Computed values

Hf4AgZn (P4/mmm)
functional: TPSS
average DOS within approximately ±0.2 eV of the Fermi level: 0.625 states/eV per atom

Nb3Rh (Pm-3n), +2% biaxial strain in the (111) plane
functional: r2SCAN meta-GGA
cell volume per atom: 17.4 Å³ per atom
experiment: unstrained Nb3Rh (Pm-3n): volume = 16.73 Å³/atom (diffraction)

SrCaRh2Ge2 (P4mm)
functional: HSE06 hybrid DFT
average DOS within approximately ±0.2 eV of the Fermi level: 0.478 states/eV per atom

LiInO2 (I-42d)
functional: SCAN+rVV10
heat of formation: -1.92 eV atom⁻¹

Al4N2PAs (I-4)
functional: r2SCANh
cell volume per atom: 15.0 Å³ per atom

LaRh2NiB (P4/mmm)
functional: r2SCAN meta-GGA
cell volume per atom: 14.8 Å³ per atom

MgScAuPt (P4mm)
functional: PET-MAD-S 1.6 (machine-learned potential)
K_0: 91 GPa

RbFeSe2 (I-4m2)
functional: r2SCAN meta-GGA
remark: not the ground state; doubtful: it relaxed to a cell whose proportions differ from the given one's by over 8%
heat of formation: -0.75 eV atom⁻¹

CaRh3GaGe (P-6m2)
functional: r2SCAN meta-GGA
lattice constant a: 5.649 Å
unit cell dimension c: 3.708 Å
theoretical density: 7.957 g/cm^3
⟨d_NN⟩: 2.598 Å

FrPtO2 (Cmcm)
functional: DFT (PBEsol)
heat of formation: -0.93 eV atom⁻¹

Ti3InN (Pm-3m), +2% biaxial strain in the (001) plane, other dimensions held
functional: r2SCAN meta-GGA
⟨d_NN⟩: 2.286 Å
minimum first-shell coordination distance d_min of N: 2.091 Å
longest N–neighbour distance in the first coordination sphere: 2.132 Å

β-TeO3, at 4 GPa
functional: PET-OMAD-S (machine-learned potential)
cell volume per atom: 11.7 Å³ per atom
experiment: TeO3 (R-3c) at ambient pressure: volume = 11.27 Å³/atom (diffraction)

ZnSiAs2 (R3m), at 6 GPa
functional: DFT-LDA
remark: without LO-TO splitting
highest-frequency Γ mode without LO–TO splitting: 467 cm⁻¹

Ag3Si (P6_3/mmc)
functional: DFT (PBEsol)
average DOS within approximately ±0.2 eV of the Fermi level: 0.276 states/eV per atom

NbAl3 (P6_3/mmc)
functional: PBEsol+DMFT
maximum long-time d-shell magnetic moment in the paramagnetic phase: 0.152 Bohr magnetons
highest instantaneous on-site magnetic moment of the d electrons: 1.744 Bohr magnetons
ratio of the quasiparticle effective mass to the band mass: 1.092

LaYSb2B2N2 (P4mm)
functional: DFT (PBEsol)
average DOS within approximately ±0.2 eV of the Fermi level: 0.392 states/eV per atom

LiMgInO3 (Imm2)
functional: DFT (PBEsol)
remark: doubtful
hole effective mass (harmonic mean over directions): 1.145 m0

Ba3ZrAl2O9 (P-3m1)
functional: optB88-vdW
average DOS within approximately ±0.4 eV of the Fermi level: 0.731 states/eV per atom

NbZn2Al3 (P4/mmm)
functional: TM
remark: doubtful: the cell isn't fully relaxed
average DOS within approximately ±0.2 eV of the Fermi level: 0.339 states/eV per atom

WPd2 (Immm), +2% biaxial strain in the (001) plane
functional: HSE06 hybrid DFT
remark: without LO-TO splitting
highest-frequency Γ mode without LO–TO splitting: 229 cm⁻¹

ZnPt2Si2 (C2/m)
functional: HSE06 hybrid DFT
K_0: 161 GPa

AgCuIn2S4 (I-4)
functional: M05-2X
theoretical band-gap energy: 3.79 eV

CrFeB2 (Amm2)
functional: r2SCAN meta-GGA
cell volume per atom: 8.2 Å³ per atom

cubic ZrO2
functional: HSE06 hybrid DFT
theoretical band-gap energy: 4.94 eV
experiment: band gap = 5.7 eV (cubic)